When a trigonal GaAlN2(11-20) slab (space group P3m1) (film thickness 6.3 Å) is calculated with PBEsol, the IP is 5.91 eV. We ran PBEsol on orthorhombic LiTaO3 (space group Cmcm) and found that its V/N is 14.0 Å³/atom. Experiment gives LiTaO3 (R3c) a volume of 10.57 Å³/atom (293 K, diffraction). When a nanosheet of Sn3S2TeSe3 is calculated with PBEsol (remark: doubtful: the cell and its end members may not have kept one structure), the ΔE_mix vs. isostructural 2D Sn3S2Se4 and 2D Sn3S2Te4 is 6.813 meV per atom. We ran MACE-MPA-0+D3(BJ) (machine-learned potential) on trigonal In2SeS (space group P-3m1) (remark: without LO-TO splitting) and found that its highest-frequency Γ mode without LO–TO splitting is 275 cm^-1. When an orthorhombic MgCdZn2O4(010) slab (space group Amm2) (film thickness 7.8 Å) is calculated with PBEsol, the average distance from each atom to its closest neighbor is 1.908 Å, the film thickness (nucleus to nucleus) is 6.932 Å and the closest atom–atom distance is 1.866 Å. We ran PBE on the (010) surface of SnPbSTe (space group Cm) (8.8 Å film) and found that its surface energy σ is 0.17 J/m2. We ran PBE on the O_{N} defect in rock-salt HfN (1 out of 16) and found that its a-axis length is 4.548 Å, its mean distance between the dopant and its 6 nearest neighbours is 2.374 Å and its relative change in mean atomic volume is 0.258 %. We ran MACE-MPA-0 (machine-learned potential) on tetragonal LaFeSi (space group P4/nmm) and found that its E_f is -0.59 eV per atom. We ran HSE06@PBE on a nanosheet of monoclinic BiSb3Se2Te4 (space group Cm) (2-layer stack) and found that its computed smallest valence-to-conduction band gap at the same k-point is 0.705 eV. When orthorhombic W3Mo (space group Cmmm) is calculated with EAM (force field), the V/N is 15.8 Å³/atom. We ran PBEsol on tetragonal CaPbMo2O8 (space group I-4) and found that its incompressibility is 77 GPa. When trigonal W4Se5Te3 (space group P3m1) is calculated with r2SCAN (remark: doubtful: it includes the strain energy of another functional's geometry), the E_f is -0.38 eV per atom.